DFT results

19H-SiC by r2SCAN shifted to the HSE06 gap → long-wavelength index of refraction 2.50, ε_∞ 6.25, index of refraction n for 589 nm light 2.57, double refraction at long wavelengths 0.039, birefringence at 589 nm 0.046, Abbe number 31 [lab value: SiC (6-layer polytype, P63mc): size of the birefringence = 0.043 (at 589 nm, Thibault's sodium-light value); SiC (phase not stated): refractive index = 2.68, electronic permittivity = 6.7 (approximate)]
cubic WZnSr2O6 in Fm-3m by r2SCAN shifted to the HSE06 gap → long-wavelength index of refraction 2.08, ε_∞ 4.34, index of refraction n for 589 nm light 2.14, Abbe number 27, direct optical absorption onset E_onset at 1 μm⁻¹ 4.62 eV, theoretical absorption onset relative to the band gap 0.12 eV
tetragonal NH4RbBr2 in I41/amd by r2SCAN shifted to the HSE06 gap → long-wavelength index of refraction 1.60, ε_∞ 2.55, index of refraction n for 589 nm light 1.62, double refraction at long wavelengths 0.013, birefringence at 589 nm 0.014, Abbe number 36
triclinic C20H16N2O in P-1 by r2SCAN+rVV10 shifted to the HSE06 gap → long-wavelength index of refraction 1.87, ε_∞ 3.51, index of refraction n for 589 nm light 1.95, double refraction at long wavelengths 0.233, birefringence at 589 nm 0.267, Abbe number 15
cubic ZnNa6Br8 in Fm-3m by r2SCAN+rVV10 shifted to the HSE06 gap → long-wavelength index of refraction 1.73, ε_∞ 2.98, index of refraction n for 589 nm light 1.76, Abbe number 34, direct optical absorption onset E_onset at 1 μm⁻¹ 4.84 eV, theoretical absorption onset relative to the band gap 0.09 eV
NiVF6 in P-1 by r2SCAN+U shifted to the HSE06 gap → long-wavelength index of refraction 1.64, ε_∞ 2.70, index of refraction n for 589 nm light 1.67, double refraction at long wavelengths 0.029, birefringence at 589 nm 0.031, Abbe number 31
CdCON2H4Cl2 in P-1 by r2SCAN+rVV10 shifted to the HSE06 gap → long-wavelength index of refraction 1.71, ε_∞ 2.93, index of refraction n for 589 nm light 1.74, double refraction at long wavelengths 0.109, birefringence at 589 nm 0.114, Abbe number 45
Rb2CdZn2O4 in C2/m by r2SCAN shifted to the HSE06 gap → long-wavelength index of refraction 1.88, ε_∞ 3.55, index of refraction n for 589 nm light 1.94, double refraction at long wavelengths 0.071, birefringence at 589 nm 0.086, direct optical absorption onset E_onset at 1 μm⁻¹ 3.22 eV
Rb2Nb6VCl18 in R-3 by r2SCAN+U shifted to the HSE06 gap → long-wavelength index of refraction 2.52, ε_∞ 6.38, index of refraction n for 589 nm light 1.95, double refraction at long wavelengths 0.008, birefringence at 589 nm 0.102, direct optical absorption onset E_onset at 1 μm⁻¹ 1.56 eV
orthorhombic NiCuF4 in Cmmm by r2SCAN+U shifted to the HSE06 gap → long-wavelength index of refraction 1.56, ε_∞ 2.42, index of refraction n for 589 nm light 1.57, double refraction at long wavelengths 0.032, birefringence at 589 nm 0.034, Abbe number 45
monoclinic Bi3Ba6As in P21/c by r2SCAN+rVV10 shifted to the HSE06 gap → long-wavelength index of refraction 2.97, ε_∞ 8.84, index of refraction n for 589 nm light 3.75, double refraction at long wavelengths 0.096, birefringence at 589 nm 0.227, direct optical absorption onset E_onset at 1 μm⁻¹ 1.13 eV
Na2Y2HfSe6 in C2/m by r2SCAN+rVV10 shifted to the HSE06 gap → long-wavelength index of refraction 2.47, ε_∞ 6.10, index of refraction n for 589 nm light 2.69, double refraction at long wavelengths 0.209, birefringence at 589 nm 0.306, direct optical absorption onset E_onset at 1 μm⁻¹ 3.09 eV
SrCu2S2 in I4/mmm by r2SCAN shifted to the HSE06 gap → long-wavelength index of refraction 2.68, ε_∞ 7.16, index of refraction n for 589 nm light 3.04, double refraction at long wavelengths 0.106, birefringence at 589 nm 0.070, direct optical absorption onset E_onset at 1 μm⁻¹ 2.19 eV
C17H23Cl2N3O2Zn in P1 by r2SCAN+rVV10 shifted to the HSE06 gap → long-wavelength index of refraction 1.71, ε_∞ 2.91, index of refraction n for 589 nm light 1.74, double refraction at long wavelengths 0.219, birefringence at 589 nm 0.259, Abbe number 25
monoclinic CsAsH in C2/m by r2SCAN+rVV10 shifted to the HSE06 gap → long-wavelength index of refraction 2.19, ε_∞ 4.81, index of refraction n for 589 nm light 2.39, double refraction at long wavelengths 0.265, birefringence at 589 nm 0.383, direct optical absorption onset E_onset at 1 μm⁻¹ 1.78 eV
PtP2Br8 in C2/m by r2SCAN+rVV10 shifted to the HSE06 gap → long-wavelength index of refraction 2.04, ε_∞ 4.16, index of refraction n for 589 nm light 2.15, double refraction at long wavelengths 0.210, birefringence at 589 nm 0.293, direct optical absorption onset E_onset at 1 μm⁻¹ 2.65 eV